First-principles data

1. B1 AgBr: WC formation energy from the elements -0.37 eV atom⁻¹ [experimental value: formation enthalpy -100.4 kJ/mol (bromargyrite, 298 K)]
2. CuAgCd10 (P4/mmm), 2 + 2 superlattice: DFT (r2SCAN) formation energy from the elements 0.04 eV atom⁻¹
3. Ca2HfTiSb4 (P2_1/m), (2+2) SL: DFT (r2SCAN) formation energy from the elements -0.85 eV atom⁻¹
4. Rb4ZnCdPbSn (Cm): PET-MAD-S 1.6 (machine-learned potential) formation energy from the elements -0.25 eV atom⁻¹
5. Pd2AuZn (P4/mmm): DFT (PBEsol) formation energy from the elements -0.33 eV atom⁻¹
6. Ba8PbGeP2 (P4/mmm), (2+2) SL: DFT (r2SCAN) formation energy from the elements -0.83 eV atom⁻¹
7. Ta4Nb2Mo3W3 (R-3m), 1 + 1 superlattice: WC (remark: doubtful: it includes the strain energy of another functional's geometry) formation energy from the elements 0.07 eV atom⁻¹
8. Ti4CrWAl2Ga2 (Pm), 4 + 4 superlattice: DFT (LDA) (remark: doubtful: it includes the strain energy of another functional's geometry) formation energy from the elements -0.20 eV atom⁻¹
9. Bi4Te2S (R-3m): HSE06+D3(BJ) formation energy from the elements -0.25 eV atom⁻¹
10. Y2ZnMg (P4/mmm): mBEEF (remark: doubtful: it includes the strain energy of another functional's geometry) formation energy from the elements -0.26 eV atom⁻¹
11. Cu2GeS3 (Imm2): vdW-DF (remark: doubtful: it includes the strain energy of another functional's geometry) formation energy from the elements -0.40 eV atom⁻¹ [experimental value: Cu2GeS3 (Cc): formation enthalpy -214 kJ/mol, or -0.369 eV per atom (by electromotive force measurements)]
12. Hf2Cu2SnSiP2 (P-4m2): hybrid DFT (HSE06) formation energy from the elements -0.58 eV atom⁻¹
13. Ba6S5 (C2/m): PET-OMAD-S (machine-learned potential) formation energy from the elements -1.88 eV atom⁻¹
14. CuIrAl4 (P4/mmm), (1+1) SL: DFT (PBEsol) formation energy from the elements -0.41 eV atom⁻¹
15. TaRh (P4/mmm): SevenNet-l3i5 (machine-learned potential) formation energy from the elements -0.45 eV atom⁻¹
16. SrEu2Bi2 (P-3m1): PET-OMat-S (machine-learned potential) formation energy from the elements -0.84 eV atom⁻¹
17. rock-salt InP (Fm-3m): RPA@r2SCAN formation energy from the elements -0.06 eV atom⁻¹ [experimental value: InP (F-43m): formation enthalpy -88.7 kJ/mol (298 K)]
18. HfGaSn2 (I4/mmm): DFT (PBEsol) formation energy from the elements -0.17 eV atom⁻¹
19. NbAs2 (C2/m): LAK formation energy from the elements -0.51 eV atom⁻¹
20. BaZnSbF (P4/nmm): optPBE-vdW (remark: doubtful: it includes the strain energy of another functional's geometry) formation energy from the elements -1.91 eV atom⁻¹
21. TaSi (Pnma): SCAN (remark: doubtful: it includes the strain energy of another functional's geometry) formation energy from the elements -0.32 eV atom⁻¹
22. cubic BaZrO3: MACE-MPA-0 (machine-learned potential) formation energy from the elements -3.38 eV atom⁻¹ [experimental value: formation enthalpy -423.2 kcal/mol (298 K)]
23. BaCaO4 (Cmme), (2+2) SL: OFR2 formation energy from the elements -1.99 eV atom⁻¹
24. Hf2RuRh (P4/mmm), (2+2) SL: PET-OMat-S (machine-learned potential) formation energy from the elements -0.81 eV atom⁻¹
25. Ta2Co (I4/mcm): LAK formation energy from the elements -0.09 eV atom⁻¹
26. MnIr3 (P6_3/mmc): DFT (PBEsol) (remark: not the ground state) formation energy from the elements -0.15 eV atom⁻¹
27. HfZrCSe (P-6m2): N12 formation energy from the elements -1.23 eV atom⁻¹
28. Cs2Tl2NiPdSe4 (Pmm2), (1+1) SL: hybrid DFT (HSE06) formation energy from the elements -0.71 eV atom⁻¹
29. HfZrAl (Amm2), 1 + 1 superlattice: DFT (PBEsol) formation energy from the elements -0.28 eV atom⁻¹
30. SrCaAg2P2 (P-3m1): DFT (PBEsol) formation energy from the elements -0.78 eV atom⁻¹
31. WPd2Au (R-3m): RPA@r2SCAN formation energy from the elements 0.01 eV atom⁻¹
32. Sr2Ag2AsBi (P3m1): OFR2 formation energy from the elements -0.73 eV atom⁻¹